First-principles data

Formula	Symmetry	System	Theory	Result	experiment
rhombohedral GeSi6C6Sn	R3m, #160	[11-20] axis strained uniaxially by +2%	MACE-MPA-0 (machine-learned potential)	ΔE vs. the undeformed cell 3.421 meV per atom; applied uniaxial stress (σ > 0 for tension) 4.343 GPa	-
tetragonal Zr2Si (dizirconium silicide)	I4/mcm, #140	using the Ta2Si cell parameters	PBE	mean density of states in a window of roughly ±0.2 eV centred on EF 0.424 states/eV per atom	-
orthorhombic CoNiSi2	Pmn2_1, #31	ε_biax = -1% in the (001) plane	PBE	calculated energy band gap 0.00 eV	-
monoclinic ZrHfCN	Cm, #8	ε_biax = +3% in the (010) plane	revPBE	mean density of states in a window of roughly ±0.2 eV centred on EF 0.267 states/eV per atom; ΔE vs. the undeformed cell 34.53 meV per atom; average of the two in-plane principal stresses (tension taken as positive) 13.97 GPa	-
Mn2PCl	P3m1	spins alternating (11-20) planes	PBEsol	net magnetic moment μ 0.00 Bohr magnetons per atom	-
Pb2SbTaO6	P4/mmm	-	PBE	formation energy per atom -1.61 eV per atom	-
Ag3AsSe3	R3c	+2.25% biaxial strain in the (0001) plane, other dimensions held	PBEsol	mean nearest-neighbour distance 2.504 Å; shortest bond length from As to its first coordination sphere 2.459 Å; maximum distance from As to its first-shell neighbors 2.459 Å	-
AuIn2Sn2Sb	R3m	+2.4% biaxial strain in the (0001) plane, other dimensions held	rev-vdW-DF2	mean density of states in a window of roughly ±0.2 eV centred on EF 0.489 states/eV per atom; average of the two in-plane principal stresses (tension taken as positive) 1.642 GPa	-
trigonal InGaAs2	P3m1, #156	-	PBE	lowest optical-branch frequency at the BZ center (negative for an imaginary mode) 46.08 cm⁻¹	-
rock-salt SrO	Fm-3m	at 2 GPa	PET-MAD-S 1.6 (machine-learned potential)	V/N 16.9 A^3/atom	SrO (Fm-3m) at ambient pressure: volume = 14.99 Å³/atom (diffraction)
cubic MgLu	Pm-3m, #221	using the MgDy cell parameters	PBEsol	mean density of states in a window of roughly ±0.2 eV centred on EF 1.117 states/eV per atom; average electron speed at the Fermi level 4.018 10⁵ m/s	-
orthorhombic MnRuIrSn7	Fmm2, #42	-	PBE	V/N 21.4 A^3/atom	-